Formula, Symmetry, System, Theory, Remark, Result, measured
Ti3ZnB4, Pmmm, -, PBEsol, -, lowest optical phonon frequency at Γ (imaginary shown as negative) 181.2 cm^-1; λe-ph 0.140; electron mean free path at 300 K 17.82 nm, -
hexagonal perovskite Ba5Ta4O15, -, "uniaxial ε_[1-100] = +1.6%, ε⊥ = 0", HSE06, -, lowest optical phonon frequency at Γ (imaginary shown as negative) 51.18 cm^-1, -
Rb2SrCd2O4, C2/m, lattice fixed to that of Rb2BaCd2O4, r2SCAN, -, lowest optical phonon frequency at Γ (imaginary shown as negative) 59.64 cm^-1; direction-averaged optical dielectric constant 3.478; orientationally averaged refractive index in the long-wavelength limit 1.865, -
Li2O, P4_2/mnm, -1.2% equibiaxial strain in (110), r2SCAN+D3(BJ)-ATM, -, lowest optical phonon frequency at Γ (imaginary shown as negative) 131.8 cm^-1; direction-averaged optical dielectric constant 2.811; orientationally averaged refractive index in the long-wavelength limit 1.677, "unstrained Li2O (Fm-3m): electronic permittivity = 2.68 (infrared reflectivity); unstrained Li2O (antifluorite (C1), Fm-3m): refractive index = 1.644 (at 589 nm)"
MnIrCoSi, F-43m, pressure: 12 GPa, SevenNet-0 (machine-learned potential), -, lowest optical phonon frequency at Γ (imaginary shown as negative) 141.2 cm^-1, -
Cu4ZrS4, I-42m, +0.8% equibiaxial strain in (110), PBEsol, -, lowest optical phonon frequency at Γ (imaginary shown as negative) 63.42 cm^-1; direction-averaged optical dielectric constant 9.171; orientationally averaged refractive index in the long-wavelength limit 3.028, -
hexagonal diamond Si, P63/mmc, -0.75% biaxial strain in the (0001) plane, PET-OMat-S (machine-learned potential), -, lowest optical phonon frequency at Γ (imaginary shown as negative) 109.6 cm^-1; mean κ_lat (T = 300 K) 110.4 W/m·K; κph(300 K) perpendicular to the c axis 114.5 W/m·K; lattice thermal conductivity parallel to c (300 K) 102.2 W/m·K; directionally averaged lattice thermal conductivity at 300 K without isotope scattering 116.4 W/m·K, "unstrained Si (Fd-3m): thermal conductivity = 157 W/(m K) (intrinsic, pure); unstrained Si (diamond cubic, Fd-3m): thermal conductivity = 150 W/(m K) (300 K)"
Mg2TiO4, C2/m, -, PBEsol, -, lowest optical phonon frequency at Γ (imaginary shown as negative) -178.4 cm^-1; direction-averaged optical dielectric constant 4.197; orientationally averaged refractive index in the long-wavelength limit 2.049, "Mg2TiO4 (cubic, Fd-3m): refractive index = 1.959 (at 589 nm)"
BaFeAsO6, P312, -, r2SCAN, not the ground state, lowest optical phonon frequency at Γ (imaginary shown as negative) 95.01 cm^-1, -
BaSrLaRuO6, R3, +1.5% uniaxial strain along [11-20], r2SCAN, not the ground state, lowest optical phonon frequency at Γ (imaginary shown as negative) 58.82 cm^-1, -
BaRh2GaAs, I4mm, -, SevenNet-0 (machine-learned potential), -, lowest optical phonon frequency at Γ (imaginary shown as negative) 61.46 cm^-1, -
ScAgCuSn, F-43m, -, SevenNet-l3i5 (machine-learned potential), -, lowest optical phonon frequency at Γ (imaginary shown as negative) 103.0 cm^-1, -